First-principles data

LaZrBr2 (space group R3m), (0001) biaxial strain, ε = -1%
functional: LDA
volume: 27.5 Å³/atom

SnGa4Se7 (space group Pc), under uniaxial strain of +0.5% in the [001] direction
functional: r2SCAN
conduction-band effective mass: 0.28 m0

ordered WGe0.5Si1.5 (space group Cm)
functional: AM05
D(E) averaged from about 0.2 eV below to about 0.2 eV above EF: 0.118 states/eV per atom

HfNb2N3 (space group P-3m1), 2.5 GPa
functional: PBEsol
D(E) averaged from about 0.2 eV below to about 0.2 eV above EF: 0.401 states/eV per atom

CrPtAs (space group P-62m)
functional: r2SCAN
remark: doubtful
D(E) averaged from about 0.2 eV below to about 0.2 eV above EF: 0.245 states/eV per atom
spin polarization near EF: -3.86 %

HfSeN2S (space group I-4m2)
functional: PBEsol
D(E) averaged from about 0.2 eV below to about 0.2 eV above EF: 0.546 states/eV per atom

CdSrNF (space group R3m)
functional: PBEsol
conduction-band effective mass: 0.27 m0

GaP (space group P63/mmc)
functional: LDA+SOC
calculated direct band gap: 0.791 eV
lab value: GaP (F-43m): smallest direct gap = 2.76 eV (E0 transition)

TiTa (space group Cmmm)
functional: PBE
remark: without LO-TO splitting
maximum zone-center phonon frequency (no LO-TO splitting): 171 1/cm

CuPt-ordered InP0.5As0.5 (space group R3m), (0001) biaxial strain, ε = -1%
functional: MACE-MPA-0 (machine-learned potential)
frequency of the lowest Γ-point optical mode (negative values denote imaginary frequencies): 51.94 1/cm

nickeline (NiAs)
functional: revPBE
volume: 14.9 Å³/atom
lab value: volume = 14.07 Å³/atom (diffraction)

ordered VS1.5Se0.5 (space group P-6m2), (0001) biaxial strain, ε = -1.5%
functional: r²SCAN+rVV10
net magnetic moment μ: 0.31 Bohr magnetons per atom

Rb2K3Cl5 (space group C2/m), +1% biaxial strain in the (001) plane
functional: PBEsol
remark: doubtful
orientationally averaged effective hole mass (harmonic average): 1.360 m0

PtCo5Al2 (space group R-3m)
functional: EAM (force field)
single-crystal elastic constant C44: 46.51 GPa
polycrystalline Poisson's ratio ν (Hill average): 0.369
longitudinal sound velocity vl (polycrystalline): 5.293 km s⁻¹
vt (polycrystal): 2.414 km s⁻¹
θD^el: 351.1 K

BaPbPI (space group Pmm2)
functional: PBE0
calculated direct band gap: 2.130 eV

Co3Ni3PdZn (space group P4mm), (110) biaxial strain, ε = -1.5%
functional: PBEsol
(110) out-of-plane strain: 1.817 %

Co3Pt2Cu3 (space group P-4m2), under uniaxial strain of +2.25% in the [001] direction
functional: PBEsol
average lateral strain: -0.864 %

lambda-MnO2, (001) biaxial strain, ε = -2.25%
functional: PBEsol
net magnetic moment μ: 1.00 Bohr magnetons per atom

WN (space group P-6m2), in the NbN lattice
functional: PBEsol
single-crystal elastic constant C13: 222.7 GPa
single-crystal elastic constant C33: 660.2 GPa
single-crystal elastic constant C44: 90.60 GPa

WVCN (space group P2/m)
functional: PET-OMat-S (machine-learned potential)
G_VRH: 171.0 GPa
polycrystalline Young's modulus (Hill): 438.9 GPa
polycrystalline Poisson's ratio ν (Hill average): 0.283
longitudinal sound velocity vl (polycrystalline): 7.082 km s⁻¹
vt (polycrystal): 3.893 km s⁻¹
θD^el: 607.9 K

ordered In0.75Ga0.25Te (space group I422)
functional: PBE
ΔEf: -0.25 eV atom⁻¹

SiS2 (space group P21/c), under biaxial strain of +1.5% in the (100) plane, other dimensions fixed
functional: PET-OMAD-S+D3(BJ) (machine-learned potential)
frequency of the lowest Γ-point optical mode (negative values denote imaginary frequencies): 78.47 1/cm

Pt2Mo-type VNi2 (space group Immm)
functional: PBEsol
largest Ni–ligand distance in the first coordination shell: 2.518 Å

TiMo (space group Cmmm)
functional: LDA
D(E) averaged from about 0.2 eV below to about 0.2 eV above EF: 1.080 states/eV per atom
Fermi-surface average of vF: 4.897 10⁵ m/s

SnGe2Si5 (space group P3m1)
functional: SCAN
D(E) averaged from about 0.2 eV below to about 0.2 eV above EF: 0.100 states/eV per atom

hexagonal diamond Sn (space group P63/mmc), -3% biaxial strain in the (11-20) plane
functional: PET-OMat-S (machine-learned potential)
remark: without LO-TO splitting
maximum zone-center phonon frequency (no LO-TO splitting): 191 1/cm
lab value: Sn (β-Sn, I41/amd): highest zone-centre phonon = 126.6 cm⁻¹ (Γ5 mode, zero-pressure value of fit to pressure data, Raman spectroscopy)

RuIr3Si8 (space group Cmmm)
functional: PET-OMat-S (machine-learned potential)
bulk modulus K: 183 GPa

GaBAs2 (space group R3m)
functional: PBEsol
remark: without LO-TO splitting
maximum zone-center phonon frequency (no LO-TO splitting): 638 1/cm

ordered In0.75Ga0.25As (space group P-43m)
functional: PBE
a-axis length: 6.081 Å
theoretical density: 5.271 g/cm^3
mean distance to the closest neighbouring atom: 2.581 Å

TiZrGe (space group Cmcm)
functional: RPBE
calculated electronic band gap: 0.00 eV

Z phase (NbCrN), (001) biaxial strain, ε = -1%
functional: r2SCAN
D(E) averaged from about 0.2 eV below to about 0.2 eV above EF: 0.343 states/eV per atom
E(ε) − E(0): 5.306 meV/atom
mean in-plane normal stress in the tension-positive convention: -7.791 GPa

ScFeGe (space group P-62m), spin-polarized, FM
functional: PBE
D(E) averaged from about 0.4 eV below to about 0.4 eV above EF: 0.954 states/eV per atom
spin polarization near EF: -44.32 %
maximum local spin moment: 2.005 μ_B
lab value: ScFeGe (P-62m): ordered moment = 0.53 μB (for Fe, at 4 K, by neutron diffraction, on a single crystal)